First-principles data

tetragonal MgMnSi (P4/nmm), uniaxial [001] strain of -1.2% | r²SCAN | calculated band gap: 0.0 eV
tetragonal TiSiO$_{4}$ (I4$_{1}$/a), +4.5% axial strain along [110] at fixed cross-section | r²SCAN (remark: doubtful) | mean electron mass: 3.93 electron masses
tetragonal YC$_{2}$, uniaxial [110] strain of -2% | TM | density of states within about 0.2 eV of the Fermi level: 0.256 states/eV per atom | mean Fermi velocity: 9.199 10⁵ m/s
LiNiO6I (P312) | PET-OMAD-S (machine-learned potential) (remark: without LO-TO splitting) | top optical phonon: 663 cm⁻¹
monoclinic C$_{7}$F$_{5}$N (Pc) | LDA (remark: doubtful: it includes the strain energy of another functional's geometry) | energy of formation: -0.5 eV per atom
cubic ordered Cs$_{0.25}$Li$_{0.75}$TaO$_{3}$ (Im$\bar{3}$) | SevenNet-l3i5 (machine-learned potential) (remark: without LO-TO splitting) | top optical phonon: 825 cm⁻¹
rhombohedral Pb$_{4}$Hg$_{3}$S$_{6}$Se (R3m) | SCAN (remark: doubtful: it includes the strain energy of another functional's geometry) | energy of formation: -0.3 eV per atom
Cs2Li2RhO4 (Immm), +2% biaxial strain in the (001) plane | r²SCAN | lattice constant a: 3.585 Å | lattice constant b: 6.364 Å | lattice constant c: 13.16 Å | density: 4.940 g/cm³ | mean distance to the nearest neighbour: 2.181 Å | shortest distance from Cs to its first shell of neighbours: 3.136 Å
orthorhombic ordered In$_{0.25}$Ga$_{0.75}$P$_{0.5}$Sb$_{0.5}$ (Cmm2) | HSE06 | calculated band gap: 0.5 eV
CoPdAs (Pnma) | PBEsol | transverse speed of sound in a polycrystal: 2.491 km/s | elastic Debye temperature: 353.2 K
tetragonal MgPt$_{8}$ (I4/mmm) | SCAN+rVV10 | density of states within about 0.2 eV of the Fermi level: 0.861 states/eV per atom
hexagonal Ti$_{5}$Ge$_{3}$C (P6$_{3}$/mcm) | MACE-MPA-0 (machine-learned potential) (remark: without LO-TO splitting) | top optical phonon: 617 cm⁻¹
Pt2Ni3CoAl6 (Amm2) | PET-OMat-S (machine-learned potential) | bulk modulus: 168 GPa
rhombohedral CuGaSi$_{2}$O$_{6}$ (R3) | r²SCAN | mean electron mass: 0.37 electron masses
monoclinic C$_{5}$H$_{5}$NO$_{3}$S (P2$_{1}$/c) | PET-OMat-S+D3(BJ) (machine-learned potential) | lowest optical phonon at the zone centre (negative if imaginary): 27.10 cm⁻¹
tetragonal Ba$_{3}$Gd$_{2}$Se$_{6}$ (I4/mmm), at the lattice parameters of Ba$_{3}$Lu$_{2}$Se$_{6}$ | PBEsol | hole mass (harmonic mean over directions): 0.500 m_e | largest spin moment on one atom: 6.773 μB
cubic Sr$_{2}$FeZnO$_{6}$ (Fm$\bar{3}$m), at 6 GPa | SCAN | net moment: 0.4 μB per atom
monoclinic Ru$_{3}$CoCu$_{6}$Al$_{2}$ (Cm), uniaxial [010] strain of +4.5% | HSE06 | net moment: 0.4 μB per atom
Ga2Al4P5As (Cm) | HSE06@PBE | calculated smallest direct gap: 2.351 eV
Au2CoGeS4 (Pmn21), spins ferromagnetic | PBEsol | energy of formation: -0.1 eV per atom
MoSi2-type Ti2Pd (I4/mmm), +1.5% uniaxial strain along [001] | PBEsol | density of states within about 0.2 eV of the Fermi level: 0.644 states/eV per atom | mean Fermi velocity: 4.111 10⁵ m/s | energy relative to the unstrained cell: 0.819 meV/atom | uniaxial stress, positive in tension: 1.167 GPa
cubic Mo$_{4}$GaTe$_{4}$Se$_{4}$ (F$\bar{4}$3m), (001) plane strained biaxially by +1.5% | PBEsol | volume: 23 Å³ per atom [expt.: unstrained Mo4GaTe4Se4 (F-43m): volume = 23.03 Å³/atom (diffraction)]
monoclinic PtAuO$_{2}$ (P2/m), uniaxial [001] strain of -1% | HSE06 | calculated band gap: 0.0 eV
orthorhombic MnFe$_{3}$N$_{4}$ (Pmm2) | PBEsol+DMFT | calculated band gap: 0.0 eV
tetragonal Fe$_{3}$AlSiGe (P4/mmm) | r²SCAN | volume: 11 Å³ per atom
rhombohedral Pb$_{2}$TiBiSe$_{6}$ (R$\bar{3}$), (0001) plane strained biaxially by -1% | r²SCAN | strain normal to the (0001) plane: 1.166 %
tetragonal Ba$_{2}$GeO$_{4}$ (I4/mmm) | r²SCAN | median energy of the optical transitions: 9.351 eV
monoclinic ordered Ta$_{1.5}$Nb$_{0.5}$O$_{5}$ (Cm), at 8 GPa | optB88-vdW (remark: doubtful: the cell's symmetry or starting geometry may have kept it from a lower structure) | mean electron mass: 1.26 electron masses
tetragonal Ni$_{5}$AlSe$_{2}$ (I4/mmm) | r2SCAN+D3(BJ) | reflectance at 589 nm: 58.56 % | refractive index at 589 nm: 2.759 | extinction coefficient at 589 nm: 3.536 | refractive index at 193 nm: 1.667 | extinction coefficient at 193 nm: 1.569
tetragonal PbGe$_{3}$ (P$\bar{4}$m2), (110) plane strained biaxially by -0.5% | HSE06 | calculated band gap: 0.0 eV
Ti3MnPd4 (P4/mmm) | MACE-MPA-0 (machine-learned potential) | volume: 15 Å³ per atom
W2Ru5Ni (Amm2), -2% biaxial strain in the (001) plane | PBEsol | density of states within about 0.2 eV of the Fermi level: 0.649 states/eV per atom | energy relative to the unstrained cell: 22.21 meV/atom | mean in-plane stress, positive in tension: -13.65 GPa